First-principles data

rutile O$_{2}$Sn [P4$_{2}$/mnm]
functional: LDA
calculated band gap: 1.0 eV
observed: band gap = 3.6 eV (0 K)

S$_{8}$Ta$_{9}$ [P1]
functional: r2SCAN
volume: 18 Å³ per atom

AgNi [Pmma], no spin
functional: TM
remark: doubtful: it includes the strain energy of another functional's geometry
energy relative to the ferromagnetic start: 11.40 meV per Ni atom

Ba$_{2}$Cu$_{2}$F$_{2}$PSb [P4mm], on the lattice of Ba2Cu2AsSbF2
functional: LAK
density of states within about 0.2 eV of the Fermi level: 0.337 states/eV per atom

CdHfIn$_{2}$O$_{6}$ [P$\bar{6}$m2]
functional: HSE06
remark: doubtful: it includes the strain energy of another functional's geometry
formation energy: -1.9 eV per atom

In$_{3}$S$_{4}$ [Fd$\bar{3}$m]
functional: r2SCAN
lattice constant a: 11.05 Å
density: 4.651 g/cm³
mean distance to the nearest neighbour: 2.588 Å
shortest distance from S to its first shell of neighbours: 2.554 Å
longest distance from S to its first shell of neighbours: 2.674 Å
observed: a = 10.724 Å (diffraction)

Tb3Sc2Mn9Si7 [Pm]
functional: PBE
lattice constant a: 9.684 Å
lattice constant b: 4.040 Å
lattice constant c: 9.699 Å
β of the conventional cell: 119.6 °

CoMn$_{2}$Si [I4/mmm]
functional: r2SCAN
remark: doubtful
volume: 11 Å³ per atom

Ni$_{4}$Zn$_{5}$ [I4/mmm]
functional: PET-OMat-S (machine-learned potential)
formation energy: -0.2 eV per atom

CuGa$_{2}$Zn [Cmcm], -1% biaxial strain in the (010) plane
functional: r2SCAN
lattice constant a: 3.781 Å
lattice constant b: 8.675 Å
lattice constant c: 7.360 Å
density: 7.384 g/cm³
mean distance to the nearest neighbour: 2.479 Å
shortest distance from Cu to its first shell of neighbours: 2.467 Å

AsHfSbZr [P$\bar{6}$m2]
functional: r2SCAN
density of states within about 0.4 eV of the Fermi level: 0.287 states/eV per atom

HgSeSn [P4/nmm]
functional: PBEsol
reflectance at 589 nm: 65.27 %
refractive index at 193 nm: 0.751
extinction coefficient at 193 nm: 1.516